Simulation summary

SrCaAu₂ (P4/mmm) / r2SCAN meta-GGA / V_zz at the Sr nucleus: -2.06 ×10²¹ V/m² / EFG asymmetry parameter η at the Sr site: 0.00 / magnitude of e²qQ/h at the Sr site: 15.2 MHz / Sr NQR frequency ν_NQR (highest line): 2.53 MHz / V_zz at the Ca nucleus: 1.28 ×10²¹ V/m² / EFG asymmetry parameter η at the Ca site: 0.00
GaAlTeS (P3m1) / r2SCAN+rVV10 / rigidity modulus: 17.0 GPa / elastic modulus: 42.7 GPa / Poisson's ratio σ: 0.25 / D_calc: 4.08 g cm⁻³ / bulk modulus: 23.0 GPa / universal elastic anisotropy index: 4.5
NaGaWO₅ (C2/c) / r2SCAN meta-GGA / m* of holes at 20° from the normal to (001): 2.7 m_0 / hole effective mass along [010]: 4.9 m_0 / hole band mass in a direction inclined at 20° to [100]: 6.0 m_0
Cu₃TiF₈ (C222) / r2SCAN+U / shortest Ti–F distance: 1.87 Å / shortest Cu–F distance: 1.94 Å
C13H9ClF5N (Pc) / r2SCAN+rVV10 / mean Bader charge on carbon atoms: 0.28 e / mean Bader charge on hydrogen atoms: 0.18 e / mean Bader charge on nitrogen atoms: -1.15 e / mean Bader charge on chlorine atoms: -0.75 e / mean Bader charge on fluorine atoms: -0.68 e
Ca₂Nb₃Ge₄ (P2₁/c) / r2SCAN meta-GGA / niobium 4d occupation number per atom: 4.4 / occupied Nb 4d band centre relative to E_F: -2.01 eV / germanium 4s occupation number per atom: 1.4 / occupied Ge 4s band centre relative to E_F: -8.82 eV / germanium 4p occupation number per atom: 3.2 / occupied Ge 4p band centre relative to E_F: -2.74 eV
Ag2MnF6 (P42/mnm) / r2SCAN+U / hole eff. mass (ab plane): 9.1 m_0 / c-axis hole effective mass: 15 m_0
Ba2Rh3AuSn4 (P-4m2) / r2SCAN meta-GGA / barium 5p occupation number per atom: 6.0 / occupied Ba 5p band centre relative to E_F: -13.36 eV / rhodium 4d occupation number per atom: 8.6 / occupied Rh 4d band centre relative to E_F: -2.01 eV / gold 5d occupation number per atom: 9.7 / occupied Au 5d band centre relative to E_F: -5.04 eV
RbLiMgSe2 (C2/m) / r2SCAN+rVV10 / CBM effective mass: 0.29 m_0
(C₄H₄N₂)(C₆H₂O₂F₄) (P-1) / r2SCAN+rVV10 / enthalpy of formation: -0.47 eV atom⁻¹
SrCu2Ga3 (Cmcm) / r2SCAN meta-GGA / interband part of Im ε(ω) at a photon energy of 3 eV: 18 / interband part of Im ε(ω) at a photon energy of 5 eV: 5.9
C₁₈H₁₈Cl₂O (P-1) / r2SCAN+rVV10 / shortest H–O distance: 0.97 Å / shortest C–H distance: 1.08 Å / smallest carbon–carbon separation d_min: 1.39 Å / shortest C–O distance: 1.43 Å / shortest C–Cl distance: 1.76 Å
MgTaNbO₆ (P-31c) / r2SCAN meta-GGA / hull distance: 99 meV per atom / atomisation energy per atom: 6.65 eV atom⁻¹ / D_calc: 6.25 g cm⁻³ / spin-orbit-corrected formation energy per atom: -2.967 eV atom⁻¹
K(IF₅)₂(HF₂) (I4/mcm) / r2SCAN meta-GGA / mean atomic volume: 15.9 Å³/atom; vs lab value: volume = 15.53 Å³/atom (113 K, diffraction)
Cs₂YPuO₆ (Fm-3m) / r2SCAN meta-GGA / magnetic moment per atom: 0.00 μ_B/atom
Sr₄CaSi₃ (I4/mcm) / r2SCAN meta-GGA / worst-axis resistivity scaling figure of merit ρ_0 × λ: 702 ×10⁻¹⁶ Ω m²